## cubic boron phosphide, -1.6% uniaxial strain along [001]
GFN1-xTB (tight binding) results
volume: 12 Å³/atom
observed: unstrained BP (F-43m): volume = 11.77 Å³/atom (diffraction)